DFT results

crystal & symmetry & system & method & result \\
\hline
monoclinic PbAu$_{2}$S$_{2}$ & C2/c & - & HSE06 & calculated band gap 1.55 eV \\
YbTaO4 & C2/c & - & the Hubbard-I limit (on PBEsol, with multiplets scaled to measurement) & f ion's valence in the Hubbard-I limit 3; energy to bring an electron from the filled bands into the f shell, in the Hubbard-I limit 4.1 eV \\
rhombohedral NaCuAs$_{2}$O$_{6}$ & R3 & - & r²SCAN & calculated least direct gap 0.58 eV \\
orthorhombic Mn$_{3}$Fe$_{2}$Se$_{6}$ & C222 & - & HSE06 & calculated least direct gap 1.51 eV \\
tetragonal Cr$_{2}$OF$_{5}$ & I$\bar{4}$m2 & - & r2SCAN+U & volume 15.9 Å³ per atom \\
orthorhombic TiBi$_{2}$ & Fddd & - & r²SCAN & bulk modulus 79 GPa \\
hexagonal Y$_{2}$ReOs$_{3}$ & P6$_{3}$/mmc & spin-restricted & PBE & density 14.17 g/cm³; cohesive energy 7.19 eV/atom; states at Fermi level 1.09 per eV per atom \\
monoclinic chromium carbodiimide (Cr$_{2}$(CN$_{2}$)$_{3}$) & C2/m & - & r²SCAN & energy of formation -0.24 eV per atom \\
trigonal RbCrMo$_{2}$O$_{8}$ & P$\bar{3}$ & - & r2SCAN+rVV10 & volume 15.8 Å³ per atom \\
orthorhombic Li$_{6}$BBiN$_{2}$ & Cmmm & - & HSE06 & calculated band gap 0.90 eV \\
NaAuSe & Cmcm & no spin & r2SCAN+rVV10 & energy of formation -0.67 eV per atom \\
NiP & Pbca & - & PBE & energy of formation -0.46 eV per atom \\